Computed values

With PBEsol, we obtain for CsMg2Cd2As3 [Pmmm] a mean electron mass of 0.09 m_e.
Calculations on AlFe6Ge2 [#189] with r2SCAN yield a net moment of 1.70 μB/atom.
Calculations on Mo2Re2TaTi [#44] with HSE06 yield a density of states within about 0.2 eV of the Fermi level of 0.733 states/eV per atom.
With r2SCAN+rVV10, we obtain for ordered Ta0.5Nb0.5HfSe3Te [#156] an energy of formation of -1.10 eV/atom.
With PBEsol, we obtain for L21 Ni2MgSb a density of states within about 0.2 eV of the Fermi level of 0.417 states/eV per atom, a mean Fermi velocity of 6.319 10⁵ m/s, a shear modulus (Hill average) of 46.79 GPa, a Young's modulus (Hill average) of 125.1 GPa, an elastic constant C11 of 159.0 GPa and an elastic constant C12 of 112.5 GPa.
With r2SCAN, we obtain for Sc4NiZnAlGa [R3m] a density of 4.579 g/cm³, a mean distance to the nearest neighbour of 2.760 Å, a lattice constant a of 4.673 Å, a lattice constant c of 23.05 Å and a mean distance from the Ni site to its 8 nearest neighbours of 2.844 Å.
Calculations on C16H11IO [#1] with r2SCAN+D3(BJ) yield an energy of formation of -0.08 eV/atom.
Calculations on RuV2 [#139] with HSE06 yield a computed band gap of 0.00 eV.
With SevenNet-0 (machine-learned potential), we obtain for Al6NiCo [#160] a lowest optical phonon at the zone centre (negative if imaginary) of 46.61 cm⁻¹.
With PBEsol, we obtain for BaAu3Cu2 [P6/mmm] an energy of formation of -0.32 eV/atom.
With PBEsol, we obtain for CuPN2 [I-42d] (+0.8% biaxial strain in the (100) plane) a computed band gap of 1.77 eV.
With PET-OMAD-S (machine-learned potential), we obtain for CdHg2S2Se [R3m] (-0.75% biaxial strain in the (0001) plane) a volume of 26.0 Å³/atom.
With optB88-vdW, we obtain for Ba3Ag2Bi4 [C2/m] a computed band gap of 0.00 eV.
With LAK, we obtain for Al3TiZr4 [#69] (remark: doubtful: it includes the strain energy of another functional's geometry) an energy of formation of -0.36 eV/atom.
With PBEsol, we obtain for InLiC [#194] a lowest optical phonon at the zone centre (negative if imaginary) of -215.8 cm⁻¹.
With PET-OMat-S (machine-learned potential), we obtain for Al3AgEu [#107] an energy of formation of -0.34 eV/atom.
Calculations on ReV2S6 [#8] with vdW-DF3-opt2 yield a computed band gap of 0.00 eV.
Calculations on Al2YLaO6 [#164] with evGW0@r2SCAN yield a computed band gap of 5.45 eV.
Calculations on 6R-TaSe2 [#160] (+0.5% biaxial strain in the (0001) plane) with r2SCAN+D3(BJ) yield a volume of 22.1 Å³/atom. Experiment gives unstrained TaSe2 (P63/mmc) a volume of 21.75 Å³/atom (diffraction).
With r2SCAN, we obtain for NiPd2Co5 [#160] a net moment of 1.33 μB/atom.
Calculations on CaZnAsH [R-3m] with r2SCAN yield a hole mass (harmonic mean over directions) of 0.243 m_e.
Calculations on AlCu2BS4 [#39] with revTPSS (remark: doubtful: it includes the strain energy of another functional's geometry) yield an energy relative to the I-4 order of 43.71 meV/atom.
With SevenNet-0 (machine-learned potential), we obtain for ordered Cd0.875Hg0.125Se0.125Te0.875 [#25] a lowest optical phonon at the zone centre (negative if imaginary) of 19.27 cm⁻¹.
Calculations on Cd3GeS3Te [#38] (-4.5% biaxial strain in the (001) plane) with GLLB-SC yield a mean electron mass of 0.36 m_e.